Computed values

- B3 Cd5 Cl1 O9 (space group Cm): r²SCAN ⟨q_Bader⟩(Cd) 1.36 e, ⟨q_Bader⟩(B) 2.41 e, ⟨q_Bader⟩(O) -1.49 e, ⟨q_Bader⟩(Cl) -0.61 e
- Cu1 Ga1 Zn1 (space group Pnma): r²SCAN ⟨q_Bader⟩(Cu) -0.28 e, ⟨q_Bader⟩(Zn) 0.17 e, ⟨q_Bader⟩(Ga) 0.11 e
- Cr1 Cu2 Ga1 O4 (space group P-3m1): r2SCAN+U average electron effective mass 0.64 m₀
- Cl3 I6 Rb3 Sb2 (space group P-3m1): r2SCAN+rVV10 ⟨V_Bader⟩(Rb) 33.0 Å3, ⟨V_Bader⟩(Sb) 21.4 Å3, ⟨V_Bader⟩(I) 51.3 Å3, ⟨V_Bader⟩(Cl) 35.4 Å3
- TiSnCl6 (space group C2/m): r2SCAN+rVV10 mh* (DOS) 1.6 m₀, effective density of states at the valence band edge at 300 K 4.9e+19 cm^-3, VB1–VB2 splitting 1.36 eV
- Au2 In4 Pt1 (space group P-1): r²SCAN average volume per atom 22.5 Å^3/atom
- Ni1 Pd4 Ti5 (space group P4/mmm): r²SCAN magnetization M 0.09 μ_B/atom
- DyHCl2 (space group P63/mmc): r2SCAN+rVV10 shifted to the HSE06 gap refractive index extrapolated to infinite wavelength 1.96, high-frequency relative permittivity 3.83, optical constant n at 589 nm 2.00, birefringence Δn at long wavelengths 0.118, birefringence (λ = 589 nm) 0.132, V-number 33
- Ba2 La1 O6 Ru1 (space group R-3): r2SCAN shifted to the HSE06 gap ordinary refractive index at 589 nm 2.36, real part of the refractive index for E ∥ c at 589 nm 2.35
- Ag2 Ba1 Hg2 O4 (space group P4/nbm): r2SCAN + spin-orbit coupling band gap Eg including spin-orbit coupling (r2SCAN) 1.39 eV
- alpha-NaFeO2-type KBiSe2: GW (G0W0@r2SCAN) theoretical electronic band gap 1.96 eV; vs experiment: optical gap 1.09 eV (at room temperature, by diffuse reflectance, on a powder)
- Au1 In2 Pd1 (space group P-3m1): r²SCAN width of the energy range where the principal components of Re ε differ in sign 0.00 eV, mean imaginary part of the interband dielectric function from 800 to 2500 nm 28
- Lu1 Na1 Te2 (space group R-3m): HSE06 theoretical electronic band gap 1.88 eV
- Ni3Zn (space group Pm-3m): r²SCAN DOS(EF) 0.62 per eV per atom
- double perovskite Sr2FeIrO6 (space group C2/m), 193Ir Mössbauer spectroscopy: r²SCAN isomer shift (IS) at the Ir site relative to Ir metal -0.06 mm/s
- Au1 In1 Nb4 (space group Cmmm): r²SCAN principal EFG component Vzz at the In site -14.3 ×10²¹ V/m², EFG asymmetry parameter η at the In site 0.27, absolute value of eQV_zz/h at the indium nucleus 267 MHz, position of the highest-frequency peak in the indium NQR spectrum 44.2 MHz
- Ag2 Ba6 P1 (space group P2_1/c): r²SCAN formation enthalpy -0.41 eV per atom
- Al3 Ge3 I1 Li4 O12 (space group P-43n): r²SCAN VB1–VB2 splitting 0.00 eV
- Al3 Ir1 Sc2 (space group R-3m): r²SCAN DOS at EF with SOC 0.63 per eV per atom, E_coh with spin-orbit coupling 5.01 eV per atom
- MgHf4Pd15 (space group P4/mmm): r²SCAN imaginary dielectric function ε2 (interband only) at 3 eV 21, imaginary dielectric function ε2 (interband only) at 5 eV 7.9
- Ca1 Li1 N3 Np1 (space group P2_1/m): r²SCAN theoretical electronic band gap 1.24 eV
- Gd2Co3Zn14 (space group R-3m): r²SCAN ⟨q_Bader⟩(Gd) 1.50 e, ⟨q_Bader⟩(Co) -0.30 e, ⟨q_Bader⟩(Zn) -0.15 e
- Bi1 Cd2 Na3 O6 (space group C2/m): r2SCAN + spin-orbit coupling VB spin splitting 0.00 meV, VB spin-splitting coefficient α 0.00 eV Å, spin-orbit-induced spin splitting in the conduction band 0.00 meV, conduction-band spin-splitting coefficient α 0.00 eV Å
- Fe1 Mg14 Mn1 O16 (space group Pmmm): r2SCAN+U bulk modulus 166 GPa